Simulation summary

Calculations on an ultrathin sheet of MnSb₂Se₂Te₂ with DFT (r2SCAN) yield a direction-averaged hole mass m_h (harmonic mean) of 0.356 m₀ and a maximum atom-resolved spin moment of 4.320 μB.
With DFT (PBE), we obtain for M'-YTaO₄ (-1.6% biaxial strain in the (001) plane) a longest Ta bond length in the first coordination shell of 2.231 angstrom and an out-of-plane strain ε_⊥ for the (001) orientation of 1.081 %.
With PBE+D3(BJ), we obtain for Mo₄S₅Se₃ (P3m1) a mean atomic volume of 18.1 Å3/atom.
With DFT (PBEsol), we obtain for Mg₂SeTe (R3m) a bulk modulus B of 41 GPa.
With DFT (PBEsol), we obtain for Zn₂AsI (P6̄m2) (at 0.5 GPa) a lattice parameter along the a axis of 3.871 angstrom, a c lattice constant of 6.639 angstrom, a calculated density of 6.411 g/cm³, an average distance from each atom to its closest neighbor of 2.686 angstrom, a min. I–1NN distance of 3.022 angstrom and a longest I bond length in the first coordination shell of 3.022 angstrom.
With DFT (PBEsol), we obtain for MoSb (P6₃/mmc) (remark: doubtful) an average Fermi velocity of 3.530 10⁵ m/s.
With SevenNet-l3i5 (machine-learned potential), we obtain for InGaAlN₃ (P3m1) a frequency of the lowest Γ-point optical mode (negative values denote imaginary frequencies) of 95.35 cm⁻¹.
Calculations on an ultrathin sheet of TiS₂ with WC yield a vacuum work function of 5.70 eV.
Calculations on Zr₅C₂N₃ (R3̄m) (+1.2% biaxial strain in the (0001) plane) with DFT-LDA yield a density of states within about 0.2 eV of the Fermi energy of 0.249 states/eV per atom.
Calculations on Ru₅Co (P3̄m1) with DFT (PBE) yield a lattice parameter along the a axis of 2.704 angstrom, a c lattice constant of 25.27 angstrom, a calculated density of 11.71 g/cm³, an average distance from each atom to its closest neighbor of 2.608 angstrom, a min. Co–1NN distance of 2.565 angstrom and a longest Co bond length in the first coordination shell of 2.704 angstrom.
Calculations on Ba2BiTaO6 (R-3) with DFT (PBEsol) yield a calculated direct gap E_g,dir of 2.479 eV. Experimentally, Ba2BiTaO6 (R-3) has a band gap of 3.2 eV (film, 40 nm, optical absorption).
Calculations on RhCo₃ (Pmm2) (-3% uniaxial strain along [001]) with DFT (PBE) yield a mean atomic volume of 11.7 Å3/atom.
With MACE-MPA-0 (machine-learned potential), we obtain for KBaPbNbO₆ (F4̄3m) a bulk modulus B of 126 GPa.
Calculations on W₂MoN₃ (P6̄m2) (+1% biaxial strain in the (0001) plane) with DFT (PBE) yield a density of states within about 0.2 eV of the Fermi energy of 0.541 states/eV per atom, an elastic strain energy of 4.268 meV per atom and a mean biaxial stress (tension positive) of 6.144 GPa.
Calculations on Ti₄AlCN₄ (R3m) with DFT (PBE) yield a mean atomic volume of 9.6 Å3/atom.
With SevenNet-0 (machine-learned potential), we obtain for In₃AlO₆ (R3) an arithmetic mean of the Voigt and Reuss shear moduli of 64.17 GPa, an isotropic Young's modulus in the Voigt–Reuss–Hill (VRH) scheme of 169.8 GPa, a stiffness matrix element C11 of 278.1 GPa, a stiffness matrix element C12 of 141.6 GPa, a stiffness matrix element C13 of 103.8 GPa and a stiffness matrix element C33 of 212.5 GPa.
With DFT (PBEsol), we obtain for EuZnSi (Immm) (+0.8% biaxial strain in the (100) plane) a mean atomic volume of 20.8 Å3/atom. In experiments on unstrained EuZnSi (P63/mmc), the volume is 23.02 Å³/atom (diffraction).
With DFT (r2SCAN), we obtain for 4H-Ag (P6₃/mmc) (started as P63/mmc) (remark: doubtful: it includes the strain energy of another functional's geometry) an energy relative to the face-centred cubic (fcc) structure of 3.59 meV per atom.
With revPBE+D3(BJ), we obtain for InGaP₂ (P3m1) (P3m1 order with 50% unlike pairs) (remark: doubtful: it includes the strain energy of another functional's geometry) an E_rel (reference: P3m1 ordering, 25% unlike pairs) of 0.731 meV per atom.
Calculations on LiMn₂F₇ (C2/c) with PBE+U yield a formation enthalpy of -2.87 eV/atom.
Calculations on Ga₂AlP₃ (I4̄m2) (-2.4% biaxial strain in the (001) plane, other dimensions held) with GFN1-xTB (tight binding) yield an elastic strain energy of 13.01 meV per atom and a mean biaxial stress (tension positive) of -4.158 GPa.
Calculations on SrYCoO₄ (Cmmm) (Amm2 order with 67% unlike pairs) with DFT (PBEsol) yield a ΔE relative to the I4mm configuration of 16.86 meV per atom.
With GW (G₀W₀@PBEsol), we obtain for SnGe3Se4 (Pm) (-1% uniaxial strain along [100]) a calculated E_g of 0.79 eV.
With DFT-LDA, we obtain for Mg₃NiO₄ (Pm3̄m) (remark: not the ground state; doubtful) a net spin moment of 0.02 μB/atom.
Calculations on ZrTa₄C₅ (C2/m) (+2.4% biaxial strain in the (001) plane) with DFT-LDA yield a density of states within about 0.2 eV of the Fermi energy of 0.309 states/eV per atom.
Calculations on Hf3ZrMoWN6 (R3) (+2.4% biaxial strain in the (0001) plane) with DFT (r2SCAN) yield an out-of-plane strain ε_⊥ for the (0001) orientation of -1.520 %.
Calculations on WMoO6 (P21) (-2% biaxial strain in the (001) plane) with DFT (PBEsol) yield a mean atomic volume of 13.6 Å3/atom.
With PET-OMat-S (machine-learned potential), we obtain for TaNb₄C₅ (P6̄m2) a mean atomic volume of 11.7 Å3/atom.
With LAK, we obtain for rutile (TiO₂) a mean atomic volume of 10.7 Å3/atom. Experiment gives it a volume of 10.41 Å³/atom (diffraction).
With DFT (PBEsol), we obtain for TiNbO₄ (I4̄m2) (at 7.5 GPa) a mean atomic volume of 11.3 Å3/atom.
With HSE06@PBE, we obtain for WSTe (R3m) (+1% biaxial strain in the (0001) plane) a calculated direct gap E_g,dir of 1.930 eV.
With LAK, we obtain for BaPbZr₂O₆ (P4/mmm) (+1% biaxial strain in the (001) plane) (remark: doubtful) a conduction-band effective mass of 0.88 m₀.